Computed values

Crystal	Space group	Case	Functional	Remark	Result	observed
Ni$_{3}$Cu$_{3}$Sn$_{2}$	P$\bar{6}$m2	-	PET-OMAD-S (machine-learned potential)	-	atomic volume 13 A^3/atom	-
cubic PbF$_{2}$	-	(111)-plane biaxial strain: +3%	LAK	-	theoretical band-gap energy 5.0 eV	unstrained PbF2 (Fm-3m): band gap 5.84 eV (298 K, reflectance)
GaAlN$_{2}$	P3m1	(0001)-plane biaxial strain: -0.5%	SevenNet-l3i5 (machine-learned potential)	-	E$_{strain}$ 0.732 meV atom⁻¹; mean in-plane stress σ$_{∥}$ (positive = tensile) -2.116 GPa	-
HfZrS$_{4}$	P$\bar{4}$m2	-	GGA-PBE	doubtful	mean high-frequency relative permittivity 12.83; direction-averaged n(0) 3.583	-
beta-SbO$_{2}$	-	+0.8% [001] uniaxial strain	GGA-PBEsol	-	maximum first-shell bond length around antimony 2.217 Å; average lateral strain -0.105 %	-
Ni$_{4}$GeSi$_{3}$	R3	(0001)-plane biaxial strain: +1.2%	GGA-PBEsol	-	atomic volume 12 A^3/atom	-
WVC$_{2}$	Pmm2	(001)-plane biaxial strain: +2%	GGA-PBEsol	-	unit-cell edge length a 2.815 Å; lattice constant b 2.911 Å; c 4.864 Å; density 10.78 g/cm^3; mean NN distance 2.156 Å; shortest center-to-vertex distance in the C coordination polyhedron 2.148 Å	-
TiNbSi$_{2}$	Cmmm	(001)-plane biaxial strain: -2.4%	GGA-PBEsol	-	unit-cell edge length a 3.450 Å; lattice constant b 4.377 Å; c 7.703 Å; density 5.623 g/cm^3; mean NN distance 2.566 Å; shortest center-to-vertex distance in the Si coordination polyhedron 2.547 Å	-
Ba$_{2}$AlTaO$_{6}$	Fm$\bar{3}$m	-	GGA-PBE	-	hole conductivity effective mass (directional harmonic mean) 1.169 m0; arithmetic mean of the Voigt and Reuss shear moduli 102.0 GPa; isotropic Young's modulus in the Voigt–Reuss–Hill (VRH) scheme 253.1 GPa; VRH Poisson's ratio 0.241; longitudinal wave velocity of the polycrystalline aggregate 6.364 km/s	-
Si3P4	Fd-3m	-	GGA-PBE	doubtful: it includes the strain energy of another functional's geometry	formation energy 0.0 eV atom⁻¹	-
NaNb$_{4}$O$_{5}$F	P4/mmm	(001)-plane biaxial strain: -2%	r²SCAN	-	strain along the (001) plane normal 1.125 %	-
FeTiSbO$_{6}$	P4$_{2}$nm	-	r²SCAN	-	maximum site-projected spin moment 4.160 μB	-
PbSrTi2O6	Pmm2	-	PBEsol+U	doubtful	hole conductivity effective mass (directional harmonic mean) 1.394 m0	-
ZrSnSSe$_{3}$	P3m1	(0001)-plane biaxial strain: +1.2%	r2SCAN+D3(BJ)	-	atomic volume 26 A^3/atom	-
GeSe	-	atomically thin sheet	optB88-vdW	doubtful: it relaxed to a cell whose proportions differ from the given one's by over 8%	theoretical band-gap energy 1.4 eV	-
Ni2GeSi	P21	-	GGA-PBEsol	-	average DOS within approximately ±0.2 eV of the Fermi level 0.345 states/eV per atom	-
Sr$_{2}$TiNbO$_{6}$	P4/mmm	-	GGA-PBEsol	without LO-TO splitting	ω$_{max}$(Γ) 749 cm^-1	-
SnSbF	P$\bar{6}$m2	external pressure of 2 GPa	DFT-LDA	-	average DOS within approximately ±0.2 eV of the Fermi level 0.450 states/eV per atom; average band velocity magnitude at E$_{F}$ 7.292 10⁵ m/s	-
Si2GeSn	P3m1	at 4 GPa	MACE-MPA-0 (machine-learned potential)	-	atomic volume 23 A^3/atom	-
MgTeO	R3	-	HSE06@PBE	-	theoretical band-gap energy 0.8 eV	-
TiNiGe	Pnma	+2.4% biaxial strain in the (010) plane	PET-OMAD-S (machine-learned potential)	-	E$_{strain}$ 10.96 meV atom⁻¹; mean in-plane stress σ$_{∥}$ (positive = tensile) 5.360 GPa	-
Heusler TiRu$_{2}$Al	-	-	GGA-PBE	-	atomic volume 14 A^3/atom	-
gamma-TiAl	-	-	GGA-PBEsol	-	ρ$_{0λ}$ averaged over transport directions 8.639 10⁻¹⁶ Ω m²; (ρλ)_ab 8.032 10⁻¹⁶ Ω m²; ρλ product along [001] 10.18 10⁻¹⁶ Ω m²; VRH Poisson's ratio 0.248; longitudinal wave velocity of the polycrystalline aggregate 7.440 km/s; v$_{t}$ (polycrystal) 4.306 km/s	TiAl (γ, P4/mmm): Poisson's ratio 0.238
LaYO3	P-3m1	+1% biaxial strain in the (10-10) plane	r²SCAN	-	frequency of the lowest Γ-point optical mode (negative values denote imaginary frequencies) 68.31 cm^-1	-
BC2N	P2221	at 2 GPa	GGA-PBE	-	maximum first-shell bond length around carbon 1.575 Å; volume strain ε$_{V}$ -0.527 %	-
HgSbO$_{2}$	R$\bar{3}$m	-	GGA-PBEsol	doubtful: it relaxed to a cell whose proportions differ from the given one's by over 8%	atomic volume 19 A^3/atom	-
TiZrO$_{4}$	P$\bar{4}$m2	external pressure of 4 GPa	GGA-PBEsol	-	theoretical minimum direct band gap 2.438 eV	TiZrO4 (alloy, Pbcn) at ambient pressure: band gap 3.65 eV (diffuse reflectance at room temperature)
wurtzite LiF	P6$_{3}$mc	(11$\bar{2}$0) biaxial strain, ε$_{∥}$ = +2%, ε$_{⊥}$ = 0	GGA-PBEsol	without LO-TO splitting	ω$_{max}$(Γ) 516 cm^-1	unstrained LiF (Fm-3m): highest zone-centre phonon 305.2 cm⁻¹
Sr$_{2}$TiRuO$_{6}$	I4/m	(001)-plane biaxial strain: -0.8%	LAK	-	magnetization M 0.2 μB per atom	-
WMo$_{3}$O$_{12}$	-	atomically thin sheet, biaxially strained in plane by -1%	GGA-PBE	-	hole conductivity effective mass (directional harmonic mean) 1.231 m0; E$_{strain}$ 1.172 meV atom⁻¹; mean in-plane 2D stress (positive = tensile) -1.737 N/m	-
BeVMn	Ama2	(001)-plane biaxial strain: +1%	GGA-PBEsol	-	atomic volume 11 A^3/atom	-
ZnIn$_{2}$S$_{2}$Se$_{2}$	Cmm2	-	DFT-LDA	-	frequency of the lowest Γ-point optical mode (negative values denote imaginary frequencies) 58.13 cm^-1	-